compound, space group, theory, atomic volume [Å3/atom], measured
GeSiSO3, "P1, triclinic", PBE, 17.7, -
zinc-blende InSb, -, PBE, 36.1, volume = 34.12 Å³/atom (diffraction)